DFT results

* LaZn3Si (I4mm): HISS+SOC theoretical electronic band gap 0.00 eV
* ZnB2SiO6 (R-3): DD-PBE0 theoretical electronic band gap 8.64 eV
* CdLa3Y2 (P4/mmm): LDA theoretical electronic band gap 0.00 eV
* AlB2-type calcium disilicide, P = 10 GPa: WC theoretical electronic band gap 0.00 eV; vs experiment: CaSi2 (3-layer polytype, R-3m) at ambient pressure: band gap 0 eV (metallic, no gap)